First-principles data

orthorhombic VWC (vanadium tungsten carbide) (space group #31), +1.6% uniaxial strain along [100]
functional: MACE-MPA-0 (machine-learned potential)
average volume per atom: 11.8 Å3/atom

FeIr2Ni4Ge (space group P4/mmm), -1% biaxial strain in the (100) plane
functional: PBE
cell length c: 3.724 Å
theoretical density: 12.66 g/cm3
avg. NN distance rNN: 2.516 Å
shortest Fe nearest-neighbour distance: 2.543 Å
distance from Fe to its farthest first-shell neighbor: 2.589 Å
lattice strain perpendicular to the (100) planes: 0.786 %

monoclinic YSc2AlN4 (yttrium scandium aluminum nitride) (space group #5)
functional: WC
remark: doubtful: it includes the strain energy of another functional's geometry
E − E(Pmm2 ordering): -36.76 meV atom⁻¹

rhombohedral ScAlO3 (scandium aluminum oxide) (space group #155), at 2 GPa
functional: LDA
electron band mass: 1.77 m₀

rhombohedral CdB2ZrO6 (space group #148), +1% biaxial strain in the (0001) plane
functional: PBEsol
average volume per atom: 10.9 Å3/atom

CsCl-type CoAl
functional: AM05
bulk modulus: 196 GPa
experiment: bulk modulus 162 GPa

orthorhombic ordered Mg0.5Zn0.5S0.5Se0.5 (space group #25), -1% uniaxial strain along [001]
functional: GLLB-SC
harmonic mean of the directional hole effective masses: 0.509 m₀

HfSiO4 (space group R-3m)
functional: LAK
harmonic mean of the directional hole effective masses: 0.980 m₀

Co3NiSi8 (space group I4/mmm), +1.5% biaxial strain in the (001) plane
functional: PBEsol
density of states N(E) averaged over approximately EF ± 0.4 eV: 0.268 states/eV per atom
E(ε) − E(0): 3.792 meV atom⁻¹
avg. in-plane stress (+ = tension): 3.395 GPa

tetragonal Sr3CoFe2O6 (strontium cobalt iron oxide) (space group #123)
functional: PBE
theoretical density: 5.433 g/cm3
avg. NN distance rNN: 2.121 Å
lattice parameter a: 3.910 Å
cell length c: 10.59 Å
average of the 4 shortest interatomic distances from the Co site: 1.955 Å

tetragonal LiMnAs (lithium manganese arsenide) (space group #129)
functional: PBEsol
maximum local spin moment: 3.347 μ_B
experiment: ordered moment 3.72 μB (tetragonal, antiferromagnetic, for Mn, 1.6 K, neutron powder diffraction)

tetragonal CuBiN2 (copper bismuth nitride) (space group #122)
functional: r²SCAN+rVV10
density of states N(E) averaged over approximately EF ± 0.2 eV: 0.400 states/eV per atom

BaSrRu2O6 (space group P4/mmm)
functional: SevenNet-0 (machine-learned potential)
bulk modulus: 142 GPa

hexagonal InScO3 (indium scandium oxide) (space group #194), on the lattice of InGaO3
functional: HSE06
computed direct gap Eg,dir: 4.673 eV

B1 VC
functional: MS2
remark: doubtful: it includes the strain energy of another functional's geometry
heat of formation: -0.41 eV atom⁻¹
experiment: formation enthalpy -24.1 kcal/mol (cubic face-centered)

monoclinic HfMoO5 (hafnium molybdenum oxide) (space group #6), -1.5% uniaxial strain along [100]
functional: PBE0@PBE
computed direct gap Eg,dir: 3.045 eV

monoclinic SnIn intermetallic (space group #12)
functional: PBEsol
lowest zone-center optical phonon frequency (negative if imaginary): 27.80 cm⁻¹

Cs2BaPbCl6 (space group P4/mmm)
functional: MACE-MPA-0+D3(BJ) (machine-learned potential)
heat of formation: -2.09 eV atom⁻¹

ThCr2Si2-type SrCo2P2 (space group I4/mmm)
functional: TPSS
average volume per atom: 16.4 Å3/atom
experiment: volume 16.71 Å³/atom (diffraction)

orthorhombic SiSe2, +3% biaxial strain in the (100) plane
functional: LDA
remark: doubtful: it relaxed to a cell whose proportions differ from the given one's by over 8%
lowest zone-center optical phonon frequency (negative if imaginary): 57.06 cm⁻¹

trigonal ordered Al0.5In0.5N (space group #156)
functional: rev-vdW-DF2
electron band mass: 0.12 m₀

orthorhombic Ta2O5 (tantalum oxide) (space group #59)
functional: PBEsol
average volume per atom: 13.8 Å3/atom
experiment: Ta2O5 (Pmmm): volume 12.73 Å³/atom (diffraction)

rhombohedral ordered AlAs0.5Sb0.5 (space group #160), -0.8% biaxial strain in the (0001) plane
functional: PBE
computed bandgap: 0.40 eV

rhombohedral Zn3InGaO6 (zinc indium gallium oxide) (space group #160), +1.5% uniaxial strain along [0001]
functional: PBE
lattice parameter a: 3.324 Å
cell length c: 42.68 Å
theoretical density: 5.813 g/cm3
avg. NN distance rNN: 2.013 Å
shortest O nearest-neighbour distance: 1.919 Å
distance from O to its farthest first-shell neighbor: 2.221 Å

monoclinic CuCo2CrO4 (copper cobalt chromium oxide) (space group #12), -1% biaxial strain in the (001) plane
functional: PBEsol
average volume per atom: 9.8 Å3/atom

tetragonal Pd3Fe intermetallic (space group #139)
functional: MEAM (force field)
Debye temperature derived from elastic moduli: 282.1 K

rhombohedral perovskite KNbO3, +1% uniaxial strain along [0001]
functional: PBE
E(ε) − E(0): 0.619 meV atom⁻¹
σ (uniaxial, tension positive): 1.732 GPa

tetragonal LaTi2TaO8 (lanthanum titanium tantalum oxide) (space group #119)
functional: B3LYP
computed bandgap: 4.24 eV

Ru2Co2Cu3Al7 (space group P4mm)
functional: PBE
lattice parameter a: 2.968 Å
cell length c: 20.61 Å
theoretical density: 6.401 g/cm3
avg. NN distance rNN: 2.540 Å
shortest Al nearest-neighbour distance: 2.463 Å
distance from Al to its farthest first-shell neighbor: 3.064 Å

PtZn2 (space group Fm-3m)
functional: PBEsol
c44: 27.90 GPa
Poisson's ratio (Voigt–Reuss–Hill average): 0.430
longitudinal wave speed cL in a polycrystal: 3.726 km s⁻¹
speed of sound (shear waves, polycrystal): 1.307 km s⁻¹
Debye temperature derived from elastic moduli: 172.0 K

trigonal ordered ZnS0.5Se0.5 (space group #156)
functional: PET-OMat-S (machine-learned potential)
average volume per atom: 21.9 Å3/atom

tetragonal Pb2TiNbO6 (lead titanium niobium oxide) (space group #123)
functional: PBE
density of states N(E) averaged over approximately EF ± 0.2 eV: 0.254 states/eV per atom